Calculated properties

Formula; Space group; System; Functional; Remark; Result; measured
AgAuS2; C2/m; -; HSE06+D3(BJ); doubtful; calculated minimum vertical band gap 1.697 eV; -
LaVO4; P2/c; on the lattice of LaTaO4; HSE06 hybrid DFT; -; calculated minimum vertical band gap 3.566 eV; -
Zn3S2Te; P63mc; -; HSE06 hybrid DFT; -; calculated minimum vertical band gap 1.246 eV; -
AgSnGaF6; P312; on the lattice of NaSnGaF6; DD-RSH-CAM; -; calculated minimum vertical band gap 6.626 eV; -
ZrS3 (zirconium trisulfide); No. 11; +2.25% uniaxial strain along [100], other dimensions held; HSE06+D3(BJ); -; "calculated minimum vertical band gap 2.003 eV; strain energy per atom 3.494 meV per atom; uniaxial tensile stress (negative in compression) 2.575 GPa"; unstrained ZrS3 (ZrSe3 type, P21/m): smallest direct gap 2.57 eV (single crystal, E perpendicular to b, optical absorption)
Sc2GeS; I-42d; -; DFT (PBEsol); -; calculated minimum vertical band gap 0.326 eV; -
CdHgZn2Se4; No. 111; +1.5% shear strain between [110] and [001]; DFT (PBEsol); -; calculated minimum vertical band gap 0.290 eV; -
GaSeBr; No. 11; -; DFT-LDA; -; calculated minimum vertical band gap 1.787 eV; -
TlInCl3; R3; +1.5% biaxial strain in the (0001) plane; DFT (PBEsol); -; calculated minimum vertical band gap 2.226 eV; -
Sr2ZnSe2F2; No. 115; -; RS-DDH; -; calculated minimum vertical band gap 3.653 eV; -
MgZn2Se2Te; No. 44; -; mBJ; -; calculated minimum vertical band gap 2.488 eV; -
Na3H2At; I4/mmm; +1% biaxial strain in the (001) plane; DFT (PBEsol); -; calculated minimum vertical band gap 3.376 eV; -
Li3H2F; No. 71; -; HSE06 hybrid DFT; -; "calculated minimum vertical band gap 6.229 eV; reciprocal of the direction-averaged inverse hole effective mass 0.839 m0; Voigt–Reuss–Hill shear modulus 44.90 GPa; Hill Young's modulus EH 102.0 GPa; Hill-averaged Poisson ratio 0.137; isotropic aggregate VP 8.617 km/s"; -
KLiSO4; F-43m; -; B1WC; -; calculated minimum vertical band gap 6.598 eV; -
Ba4Se3Te; No. 47; -; DSH; -; calculated minimum vertical band gap 3.274 eV; -
InAl3BiAs3; No. 6; -; HSE06 hybrid DFT; -; "calculated minimum vertical band gap 0.814 eV; reciprocal of the direction-averaged inverse hole effective mass 0.176 m0; Voigt–Reuss–Hill shear modulus 34.39 GPa; Hill Young's modulus EH 87.06 GPa; Hill-averaged Poisson ratio 0.266; isotropic aggregate VP 4.658 km/s"; -
MgZnO2; No. 156; +1.5% uniaxial strain along [0001]; M06-2X; -; calculated minimum vertical band gap 6.790 eV; MgZnO2 (alloy, P63mc): band gap 4.5 eV (film)
YAlN2; No. 156; -; HSE06 hybrid DFT; -; calculated minimum vertical band gap 3.613 eV; -
Te2As2S; R-3m; at 4 GPa; evGW0@r2SCAN; -; calculated minimum vertical band gap 0.590 eV; -
BaNb2O6 (barium metaniobate); No. 12; -0.8% uniaxial strain along [001]; HISS+SOC; -; "calculated minimum vertical band gap 6.015 eV; strain energy per atom 0.421 meV per atom; uniaxial tensile stress (negative in compression) -1.093 GPa"; unstrained BaNb2O6 (C2221): band gap 3.84 eV (powder, diffuse reflectance)
InAlGa2O6; No. 8; -; r2SCAN meta-GGA; -; calculated minimum vertical band gap 3.046 eV; -
In2Al2PSb3; No. 156; -; HSE06 hybrid DFT; -; calculated minimum vertical band gap 0.267 eV; -
CaV2PdO8; No. 147; -; HISS; -; calculated minimum vertical band gap 4.257 eV; -
K2ScO6Cl; Fm-3m; -; GW (G0W0@HSE06); -; calculated minimum vertical band gap 3.559 eV; -
InGa6P7; I-4m2; on the lattice of InGa6As7; HISS; -; calculated minimum vertical band gap 1.930 eV; -
1T-hafnium diselenide; -; +1.5% shear strain between [1-100] and [0001]; mBEEF; -; calculated minimum vertical band gap 1.774 eV; unstrained HfSe2 (1T, P-3m1): smallest direct gap 2.02 eV (reflectivity)
AgGaGeO4; I-4; -; HSE06 hybrid DFT; -; calculated minimum vertical band gap 3.317 eV; -
Ba3S2Se; No. 164; -; B3LYP; -; calculated minimum vertical band gap 3.591 eV; -
SnGe3S2Se2; R3m; at 3 GPa; r2SCAN meta-GGA; -; calculated minimum vertical band gap 0.333 eV; -
Cd4SeTe3; No. 115; -; HISS; -; calculated minimum vertical band gap 1.742 eV; -
BaSnBiTaO6; No. 8; -; evGW0@PBEsol; -; calculated minimum vertical band gap 3.848 eV; -
AuGaSe2; No. 84; +2% biaxial strain in the (110) plane, other dimensions held; SCAN0; -; calculated minimum vertical band gap 4.698 eV; -